BaS2 in C2/c, neutral S vacancy, 24-atom cell, S-rich by r2SCAN+rVV10 → formation enthalpy 1.10 eV
Li$_{5}$Mg in P$\bar{6}$2m, hexagonal, (10$\bar{1}$0)-oriented surface, 4.6 Å film by RPBE (remark: doubtful: it includes the strain energy of another functional's geometry) → surface formation energy 0.52 J m⁻²
Ru2Ni in P-3m1, Co substituting for Ru, 5.56% Co by PBEsol → mean density of states in a window of roughly ±0.4 eV centred on E$_{F}$ 1.324 states/eV per atom, DOS spin polarization near E$_{F}$ -1.40 %, total spin magnetic moment of the cell 0.978 μ_B, largest atomic spin magnetic moment 0.462 μ_B
pseudobrookite MgTi$_{2}$O$_{5}$, (001)-oriented surface, 5.0 Å film by PBE → electron affinity 3.30 eV
ordered MgGeCSe$_{0.5}$S$_{0.5}$ in Fmm2, orthorhombic by BLYP (remark: doubtful) → harmonic average of the effective mass of holes over crystal directions 0.871 mₑ
ordered InSe$_{0.75}$S$_{0.25}$ in P3m1, trigonal, neutral In-on-S antisite (InS), 32-atom cell, from the pure elements by LDA (remark: doubtful: it includes the strain energy of another functional's geometry) → formation enthalpy 2.78 eV
MgCdZnO3 in Cm, (010) surface, 8.3 Å film by PBEsol → E$_{vac}$ − E$_{VBM}$ 5.66 eV
MoSeTe in R3m, rhombohedral, freestanding sheet, 2 layers by rVV10 (remark: doubtful) → E$_{vac}$ − E$_{VBM}$ 5.57 eV
L12 Ag$_{3}$In by PBEsol → mean density of states in a window of roughly ±0.4 eV centred on E$_{F}$ 0.302 states/eV per atom
orthorhombic perovskite MgGeO$_{3}$ by rigid-ion Morse (force field) → bulk modulus 219 GPa [experiment: bulk modulus = 229 GPa (perovskite)]
ordered Mg$_{0.5}$Cd$_{0.5}$S$_{0.5}$Se$_{0.5}$ in P3m1, trigonal by HSE06@PBE → calculated E$_{g}$^dir 2.655 eV
Hf$_{3}$TiCN$_{3}$ in P4mm, tetragonal, (110)-oriented surface, 4.5 Å film by PBE → E$_{vac}$ − E$_{F}$ 2.76 eV
AlInN2 in P-4m2 by HSEsol → calculated band gap 2.23 eV [experiment: Al0.5In0.5N (alloy, wurtzite, P63mc): optical gap = 2.56 eV (film, sputtered on sapphire, degenerate n-type 10^20-10^21 cm-3, Burstein-Moss shifted)]
CoCu in P$\bar{3}$m1, trigonal, (10$\bar{1}$0)-oriented surface, 6.5 Å film by RPBE → net magnetization 0.85 μB/atom
MoAlB MAB phase, Al-site Ga (GaAl), 25% Ga by LDA → mean density of states in a window of roughly ±0.4 eV centred on E$_{F}$ 0.235 states/eV per atom
Al$_{6}$PAs$_{3}$Sb$_{2}$ in Pmm2, orthorhombic, neutral Al vacancy (VAl) (site 1 of 6), 24-atom cell by LDA → average outward displacement of the defect's nearest neighbors -0.128 Å, maximum host-atom displacement Δr$_{max}$ 0.272 Å
1T-HfS$_{2}$ by LDA → calculated E$_{g}$^dir 1.618 eV
ordered Hf$_{0.5}$Zr$_{0.5}$As$_{2}$ in Pmn2$_{1}$, orthorhombic, (100)-oriented surface, 3.6 Å film by PBE (remark: doubtful: it includes the strain energy of another functional's geometry) → surface formation energy 0.86 J m⁻²
Sn8Sb4Br3Cl in R-3m by LDA → volume 29.3 Å³/atom
zinc-blende SiC, (110)-oriented surface, 12.3 Å film, hydrogen-capped by PBE0@PBE → calculated E$_{g}$^dir 3.402 eV [experiment: bulk SiC (3C, F-43m): smallest direct gap = 6.0 eV (298 K)]
MoSe$_{2}$, Mo-site Fe (FeMo) in a sheet, 25% Fe by PW91 → E$_{vac}$ − E$_{VBM}$ 4.83 eV
BiTe in P-3m1, neutral Bi vacancy (site 3 of 3), 36-atom cell by PBE+D3(BJ) (remark: doubtful) → total spin magnetic moment of the cell 0.999 μ_B
ordered YOBr$_{0.5}$Cl$_{0.5}$ in P4mm, tetragonal by SevenNet-0 (machine-learned potential) → volume 22.5 Å³/atom
PbCl2-type ThS2 in Pnma by PBE0 → calculated largest energy gap near the Fermi level 2.527 eV, calculated E$_{LUMO}$ − E$_{HOMO}$ 2.527 eV
ordered Si$_{0.125}$Ge$_{0.875}$ in P$\bar{4}$3m, cubic, Ge-site P (PGe) (next to 4 Ge), 1 in 56 by PBE (remark: doubtful) → substitution energy 0.12 eV
ordered In$_{0.5}$Ga$_{0.5}$S$_{0.25}$Se$_{0.75}$ in Cm, monoclinic by r2SCAN+D3(BJ) → electron effective mass 0.14 mₑ
SiO$_{2}$ in Pna2$_{1}$, orthorhombic, (010)-oriented surface, 14.1 Å film by PBEsol → mean NN distance 1.602 Å, extent of the slab's atomic coordinates along the surface normal 12.99 Å, separation of the closest pair of atoms 1.521 Å
InSn in P6$_{3}$/mmc, hexagonal, (10$\bar{1}$0)-oriented surface, 4.0 Å film by revPBE (remark: doubtful: it includes the strain energy of another functional's geometry) → surface formation energy 0.32 J m⁻²
Hf2ZrTiN4 in P-1, S substituting for N (next to 3 Hf, 1 Ti and 2 Zr), 1 in 16 by AM05 → mean density of states in a window of roughly ±0.4 eV centred on E$_{F}$ 0.369 states/eV per atom
BaS$_{3}$ in P$\bar{4}$2$_{1}$m, tetragonal by PBEsol → calculated largest energy gap near the Fermi level 1.332 eV, calculated E$_{LUMO}$ − E$_{HOMO}$ 1.332 eV [experiment: BaS3 (P-421m): band gap = 2.51 eV (nanostructure, diffuse reflectance)]
Si$_{4}$C$_{3}$Ge in Amm2, orthorhombic, neutral Si vacancy (VSi) (next to 4 C), 48-atom cell, from the pure elements by PBEsol → formation enthalpy 3.43 eV
LuOBiS$_{2}$ in P4/nmm, tetragonal, freestanding sheet, 1 layer by r2SCAN+rVV10 → harmonic average of the effective mass of holes over crystal directions 0.088 mₑ